Computed values

formula & symmetry & case & functional & remark & result & experimental value \\
\hline
trigonal C$_4$Hf$_5$V & P-3m1, trigonal & - & PET-OMat-S (machine-learned potential) & - & V/N 15 Å³/atom & - \\
tetragonal Br$_2$IRb & P4/mmm, tetragonal & - & PET-MAD-S 1.6 (machine-learned potential) & - & minimum optical phonon frequency ω$_{min}$ at the Γ point (imaginary modes negative) -37.97 cm^-1 & - \\
In3AlAs2Bi2 & Cm & - & DFT-LDA & doubtful: it includes the strain energy of another functional's geometry & formation energy -0.1 eV atom⁻¹ & - \\
cubic AgNi$_2$Sn & Fm-3m, cubic & on the lattice of Ni2MnSn & DFT (PBE) & - & net magnetic moment μ 0.0 Bohr magnetons per atom & - \\
monoclinic B$_3$Co$_4$ & C2/c, monoclinic & - & DFT (PBEsol) & - & net magnetic moment μ 0.1 Bohr magnetons per atom & - \\
tetragonal F$_4$LiMgRb & P4/mmm, tetragonal & - & DFT (PBEsol) & - & computed bandgap 5.5 eV & - \\
monoclinic AlCoNa$_2$O$_4$ & C2/m, monoclinic & -2.4% uniaxial strain along [001] & DFT (PBEsol) & - & length of lattice vector a 10.65 Å; b-axis length 2.894 Å; lattice parameter c 4.845 Å; density ρ 4.399 g cm⁻³; mean nearest-neighbour distance 2.009 Å; minimum first-shell distance around Co 1.930 Å & - \\
cubic Laves phase CaRh$_2$ & - & at 7.5 GPa & DFT (PBE) & - & density of electronic states g(E) within roughly 0.2 eV on either side of the Fermi level 1.026 states/eV per atom & - \\
rhombohedral ordered Ga$_{0.25}$Al$_{0.75}$N & R-3m, rhombohedral & +1.5% biaxial strain in the (11-20) plane & DFT (PBE) & - & computed lowest direct bandgap 3.265 eV & Ga0.25Al0.75N (alloy, wurtzite, P63mc): band gap 5.25 eV (film, 300 K, deep-UV photoluminescence) \\
monoclinic FeKSe$_2$ & C2/c, monoclinic & +1.5% biaxial strain in the (001) plane & DFT (PBEsol) & - & harmonic mean of the directional hole effective masses 0.983 m_0; largest on-site spin moment 2.707 μB; E(ε) − E(0) 1.157 meV atom⁻¹; mean in-plane stress σ$_∥$ (positive = tensile) 0.537 GPa & unstrained FeKSe2 (C2/c): ordered moment 3 μB (powder, for Fe, neutron diffraction) \\
orthorhombic magnesium silicon nitride & Pna2$_1$, orthorhombic & +1.2% uniaxial strain along [010] & PBE+D3(BJ) & - & V/N 11 Å³/atom & - \\
orthorhombic FeO$_8$ScV$_3$ & Cmc2$_1$, orthorhombic & - & PBE+U & - & net magnetic moment μ 0.2 Bohr magnetons per atom & - \\
tetragonal LiMn$_2$O$_4$Sc & P4/mmm, tetragonal & - & SevenNet-l3i5 (machine-learned potential) & not the ground state; without LO-TO splitting & maximum zone-center phonon frequency (no LO-TO splitting) 570 cm^-1 & - \\
monoclinic CN$_3$Ti$_4$ & C2/m, monoclinic & +1.6% uniaxial strain along [100], other dimensions held & DFT-LDA & - & density of electronic states g(E) within roughly 0.2 eV on either side of the Fermi level 0.365 states/eV per atom; E(ε) − E(0) 4.165 meV atom⁻¹; longitudinal stress in uniaxial tension (+) or compression (−) 8.757 GPa & - \\
rhombohedral ordered MnS$_{0.5}$Se$_{0.5}$ & R-3m, rhombohedral & +1.5% biaxial strain in the (0001) plane & DFT (PBE) & - & net magnetic moment μ 0.0 Bohr magnetons per atom & - \\
TaMoC2 & R-3m & - & DFT (PBEsol) & - & V/N 11 Å³/atom & - \\
trigonal Bi$_2$GeSb$_2$Se$_7$ & P3m1, trigonal & +0.5% biaxial strain in the (0001) plane & DFT-LDA & doubtful: the gap is so narrow that the bands may be crossed or inverted & computed lowest direct bandgap 0.050 eV & - \\
InGaAlSb3 & P3m1 & - & r2SCAN meta-GGA & - & formation energy -0.2 eV atom⁻¹ & - \\
Al2Se2ClBr & Pmm2 & +2.4% biaxial strain in the (001) plane, other dimensions held & PBE+D3(BJ) & - & static dielectric constant κ 25 & - \\
Hf2Sn2PI & P4mm & - & PET-OMat-S (machine-learned potential) & - & formation energy -0.3 eV atom⁻¹ & - \\
tetragonal Mg$_2$MnO$_6$V & P4/mmm, tetragonal & - & DFT (PBEsol) & doubtful: it includes the strain energy of another functional's geometry & formation energy -2.1 eV atom⁻¹ & - \\
rhombohedral ordered Mg$_{0.5}$Zn$_{0.5}$Se & R3m, rhombohedral & - & DFT (PBEsol) & - & total-energy difference E − E_R-3m -106.8 meV atom⁻¹ & - \\
CuPt-type In$_{0.5}$Ga$_{0.5}$P & - & +1.5% uniaxial strain along [0001] & DFT (PBEsol) & without LO-TO splitting & maximum zone-center phonon frequency (no LO-TO splitting) 343 cm^-1 & unstrained In0.5Ga0.5P (alloy, F-43m): highest zone-centre phonon 372 cm⁻¹ (infrared transmission) \\
monoclinic Si$_6$TaTiV & P2, monoclinic & -1% biaxial strain in the (001) plane & SCAN & - & computed bandgap 0.0 eV & - \\
orthorhombic CoMn$_2$Ni & Pmmm, orthorhombic & -0.5% biaxial strain in the (001) plane & DFT (PBEsol) & - & V/N 10 Å³/atom & - \\
RuCoIr2Si8 & P2/m & - & PET-OMat-S (machine-learned potential) & without LO-TO splitting & maximum zone-center phonon frequency (no LO-TO splitting) 368 cm^-1 & - \\
α-tin & Fd-3m, cubic & - & DFT (PBE) & - & V/N 37 Å³/atom & volume 34.19 Å³/atom (diffraction) \\
trigonal Cd$_4$SSe$_2$Te & P3m1, trigonal & +2% biaxial strain in the (0001) plane & PET-OMAD-S (machine-learned potential) & without LO-TO splitting & maximum zone-center phonon frequency (no LO-TO splitting) 263 cm^-1 & - \\
trigonal CdGeSb2Te5 & P3m1, trigonal & - & rev-vdW-DF2 & - & V/N 30 Å³/atom & - \\
BiAlO3 & R3m & - & r2SCAN meta-GGA & doubtful: it includes the strain energy of another functional's geometry & formation energy -2.3 eV atom⁻¹ & - \\
L12 PdPt$_3$ & - & - & DFT-LDA & - & minimum optical phonon frequency ω$_{min}$ at the Γ point (imaginary modes negative) 132.4 cm^-1 & - \\
CoFe & Cmmm & - & DFT (PBEsol) & - & density of electronic states g(E) within roughly 0.2 eV on either side of the Fermi level 0.893 states/eV per atom; DOS spin polarization near E$_F$ -62.38 %; largest on-site spin moment 2.538 μB; ΔE relative to the CuPt-type structure -66.12 meV atom⁻¹ & Fe0.5Co0.5 (alloy): ordered moment 2.9 μB (for Fe, neutron diffraction) \\